r²SCAN run on BaSrTiNbO6 (F-43m) (remark: doubtful: it includes the strain energy of another functional's geometry) finished: ΔE_f = -3.3 eV per atom
r²SCAN run on Nb3Ti2HfN6 (No. 25) finished: ΔE_f = -1.5 eV per atom
vdW-DF-cx run on Bi4Sb4S6Te3Se3 (Pm) (remark: doubtful: it includes the strain energy of another functional's geometry) finished: ΔE_f = -0.3 eV per atom
GGA-PBE run on MnP-type rhodium germanide finished: ΔE_f = -0.5 eV per atom; vs expt.: formation enthalpy = -113.8 kJ/mol (direct synthesis calorimetry)
rSCAN run on rock-salt zinc oxide (remark: doubtful: it includes the strain energy of another functional's geometry) finished: ΔE_f = -1.5 eV per atom; vs expt.: ZnO (zincite, P63mc): formation enthalpy = -350.46 kJ/mol (298 K)
r²SCAN run on HfSiO4 (hafnium silicate) (No. 141) finished: ΔE_f = -3.5 eV per atom; vs expt.: formation enthalpy = -2050.6 kJ/mol (hafnon (zircon structure), 298 K, drop solution calorimetry)
revPBE run on Mn3Mg2O8 (No. 12) (remark: doubtful: it includes the strain energy of another functional's geometry) finished: ΔE_f = -1.9 eV per atom
LDA run on ordered Sc0.75In0.25N (No. 12) (remark: doubtful: it includes the strain energy of another functional's geometry) finished: ΔE_f = -1.7 eV per atom
GGA-PBEsol run on ScAlN2 (P4/mmm) finished: ΔE_f = -1.6 eV per atom
GGA-PBEsol run on LaPbBaPO6 (No. 216) finished: ΔE_f = -2.5 eV per atom
GGA-PBEsol run on TiCs2Cl4Br2 (No. 44) finished: ΔE_f = -1.8 eV per atom
r²SCAN run on ReCaBa2S6 (No. 87) (remark: doubtful: it includes the strain energy of another functional's geometry) finished: ΔE_f = -1.4 eV per atom